Calculated properties

When YPdAl2 in Cmcm is calculated with r2SCAN, the lattice constant a is 4.269 Å, the lattice constant b is 10.31 Å, the lattice constant c is 6.912 Å, the density is 5.442 g/cm³ and the mean distance to the nearest neighbour is 2.646 Å.

We ran PBEsol on In5NP4 in Imm2 and found that its lowest optical phonon at the zone centre (negative if imaginary) is 51.93 cm⁻¹.

When B3As2Sb in Imm2 ((010) biaxial strain, ε = -2.4%) is calculated with r2SCAN, the energy relative to the unstrained cell is 18.50 meV/atom and the mean in-plane stress, positive in tension is -8.414 GPa.

When TiIr7 in Fm-3m is calculated with r2SCAN, the lattice constant a is 7.693 Å, the density is 20.33 g/cm³, the mean distance to the nearest neighbour is 2.720 Å, the shortest distance from Ir to its first shell of neighbours is 2.720 Å and the longest distance from Ir to its first shell of neighbours is 2.720 Å.

When AuIn2Ag2Sb in R-3m is calculated with optPBE-vdW, the density of states within about 0.2 eV of the Fermi level is 0.402 states/eV per atom.

We ran PBEsol on FeRuRhGe in F-43m and found that its density of states within about 0.2 eV of the Fermi level is 0.817 states/eV per atom, its mean Fermi velocity is 2.006 10⁵ m/s, its spin polarisation near the Fermi level is -72.17 %, its shear modulus (Hill average) is 91.28 GPa, its Young's modulus (Hill average) is 242.8 GPa and its elastic constant C11 is 333.2 GPa.

When SrCO3 (Pnma) is measured, the highest zone-centre phonon is 1546 cm⁻¹ (298 K, Raman spectroscopy). We ran BEEF-vdW on SrCO3 in R3m (remark: without LO-TO splitting) and found that its top optical phonon is 1391 cm-1.

Experimentally, Mg0.5Zn0.5O (alloy, P63mc) has a band gap of 4.5 eV (film). We ran HSE06 on ordered Mg0.5Zn0.5O in I41/amd (pressure: 7.5 GPa) and found that its computed smallest direct gap is 5.217 eV.